First-principles data

C3N [Cmmm], neutral C-on-N antisite, 32-atom cell, C-rich; r²SCAN+D4 (remark: doubtful); E_f 3.24 eV
Ga2SeS [R3m], sheet, 2 layers; DFT-LDA; cleavage energy 0.15 J/m²
Ga8N2AsP3Sb2 [C2]; DFT (PBEsol); mean atomic volume 19.3 Å³ per atom
2H-AlCuO2 (10-10) [P6_3/mmc, hexagonal], 4.9 Å slab; DFT (r2SCAN); CBM depth below vacuum 3.05 eV
hexagonal VB2, vanadium-site chromium (Cr_{V}), 1/8 substitution; DFT (r2SCAN); a-axis lattice constant 2.982 angstrom; c lattice constant 3.003 angstrom; ⟨dNN⟩ (dopant site, 12-fold coordination) 2.281 angstrom; volumetric strain based on volume per atom -0.553 %
orthorhombic NbAgSeS2 [Cmc2_1, orthorhombic]; PET-OMAD-S (machine-learned potential); E_form -0.68 eV atom⁻¹
monoclinic NbScO4 (110) [C2/m, monoclinic], 11.1 Å slab; TASK; valence band maximum below the vacuum level 7.19 eV
rhombohedral Ni2Co3Fe2 (11-20) [R3m, rhombohedral], 3.7 Å slab; DFT (PBEsol); density of states within about 0.2 eV of the Fermi energy 1.262 states/eV per atom; spin polarization P close to the Fermi level -76.10 %; maximum spin magnetic moment on a single atom 2.916 μB
cubic PdPtSc2 [Fm-3m, cubic]; SevenNet-l3i5 (machine-learned potential); E_form -1.10 eV atom⁻¹
CdI2-type SiS2 [P-3m1], Au substituting for Si, 1 in 9; HSE06+D3(BJ); theoretical widest DOS gap near the Fermi level EF 1.421 eV; theoretical E_gap (HOMO-LUMO) 0.000 eV
monoclinic SnZrS4 [Cm, monoclinic], sheet, 4 layers thick; rVV10 (remark: doubtful: the gap is so narrow that the bands may be crossed or inverted); theoretical direct gap Eg,dir 0.575 eV
orthorhombic Ga2Pd3Mg3 (110) [Cmcm, orthorhombic], 7.7 Å slab; r²SCAN-L; density of states within about 0.2 eV of the Fermi energy 0.419 states/eV per atom
orthorhombic Al2Cu12MgLi [Imm2, orthorhombic]; DFT (PBEsol); theoretical VBM–CBM gap 0.00 eV
tetragonal La4Ba [I4/mmm, tetragonal]; hybrid DFT (HSE06); density of states within about 0.2 eV of the Fermi energy 1.217 states/eV per atom
monoclinic Sn2VS4Se2 [C2/m, monoclinic], sheet, 1L; DFT-LDA; net magnetic moment μ 0.11 Bohr magnetons per atom
tetragonal Bi5AuCa8 [I-4, tetragonal], neutral bismuth antisite on the calcium site (BiCa) (site 2 of 2), supercell size: 28 atoms, reference: pure elements; SCAN+rVV10 (remark: doubtful: it includes the strain energy of another functional's geometry); E_f 2.13 eV
SnO [P212121]; hybrid DFT (HSE06); mean atomic volume 20.1 Å³ per atom [experiment: SnO (P4/nmm): volume 17.46 Å³/atom (diffraction)]
tetragonal Ir2BaAs2 (100) [I4/mmm, tetragonal], 8.1 Å slab; MACE-MPA-0 (machine-learned potential); surface energy σ 0.80 J/m²
K4Li3AgTi2S8 [P1]; hybrid DFT (HSE06); theoretical VBM–CBM gap 1.25 eV
orthorhombic ordered Cs0.5Rb0.5SrCl3 [Cmmm, orthorhombic]; PET-OMat-S+D3(BJ) (machine-learned potential); Debye characteristic temperature from elastic data 183.7 K
trigonal Sn3AuCa3Ge2 [P31m, trigonal], neutral tin monovacancy (VSn), supercell size: 27 atoms, reference: pure elements; DFT (PBEsol); E_f 0.72 eV
trigonal Zn4Hg2InCd5S12 [P3m1, trigonal], middle pair; vdW-DF2 (remark: doubtful: it includes the strain energy of another functional's geometry); defect–defect interaction energy (negative if attractive) 0.099 eV
FeNi2GeO6 [R3], neutral Fe vacancy, 40-atom cell, from the pure elements; MS1 (remark: doubtful: it includes the strain energy of another functional's geometry); E_f 3.65 eV
tetragonal MoCrB [P4/nbm, tetragonal]; HISS; density of states within about 0.4 eV of the Fermi energy 0.451 states/eV per atom